First-principles data

[HSE06@PBE] In2AlP3 in Cm: calculated direct band gap = 2.178 eV
[DFT-r2SCAN] GeSnTe2 in P4/mmm, +3% shear strain between [001] and [110]: energy difference ΔE with respect to the unstrained lattice = 1.936 meV atom⁻¹, tangential stress = 0.699 GPa
[DFT-r2SCAN] Nb8V in I4/mmm, -2.4% uniaxial strain along [001]: atomic volume = 17.4 Å3/atom
[PET-OMat-S (machine-learned potential)] Ti4ReSe8 in C2/m: bulk modulus K = 68 GPa
[mTASK] SiBi4Se7 in P-3m1, -3% (0001) biaxial strain: calculated band gap = 1.13 eV
[SOGGA] URuGa5 in P4/mmm, +2.4% uniaxial deformation along [001]: magnetic moment per atom = 0.00 μB per atom
[HSE06+D3] Ga2SeS in R3m, ordering with R3m symmetry, 50% of pairs unlike: calculated band gap = 2.22 eV
[r²SCAN+D3(BJ)] ZrSPo in Pnma: lattice parameter along the a axis = 6.628 Å, cell length b = 3.859 Å, lattice parameter c = 13.30 Å, crystal density = 6.485 g/cc, ⟨dNN⟩ = 2.698 Å, d_min(Zr–first shell) = 2.539 Å
[rev-vdW-DF2] Ga2TeS in P-3m1, -0.8% uniaxial deformation along [1-100]: energy difference ΔE with respect to the unstrained lattice = 0.350 meV atom⁻¹, uniaxial stress σ (positive in tension) = -0.537 GPa
[BEEF-vdW] FeMg6Ge2 in P-62m: density of states within about 0.2 eV of the Fermi energy = 0.401 states/eV per atom, degree of spin polarisation around EF = -19.70 %, highest spin moment of any atom = 2.084 Bohr magnetons
[DFT-HSE06] Nb3MoAl4 in P-1: calculated band gap = 0.00 eV
[SevenNet-l3i5 (machine-learned potential)] Ta5Sb in Cmmm (remark: doubtful: it relaxed to a cell whose proportions differ from the given one's by over 8%; without LO-TO splitting): highest Γ-point phonon frequency = 163 cm⁻¹
[DFT-r2SCAN] Sb2S3 in R-3c, under an applied pressure of 1 GPa: hole conductivity effective mass (directional harmonic mean) = 0.671 m_0, median ħω of optical transitions = 3.609 eV
[PET-MAD-S 1.6+D3(BJ) (machine-learned potential)] C2H6O6 in P21/c, at 1.5 GPa (remark: without LO-TO splitting): highest Γ-point phonon frequency = 3145 cm⁻¹ [measured: C2H6O6 (P21/c) at ambient pressure: highest zone-centre phonon = 3498 cm⁻¹ (295 K, polarized infrared reflectance)]
[rVV10] HfSnMnN in Cmcm: density of states within about 0.2 eV of the Fermi energy = 0.874 states/eV per atom
[DFT-r2SCAN] BaHfAsPO8 in Cm, +2.4% (100) biaxial strain (remark: doubtful): hole conductivity effective mass (directional harmonic mean) = 2.973 m_0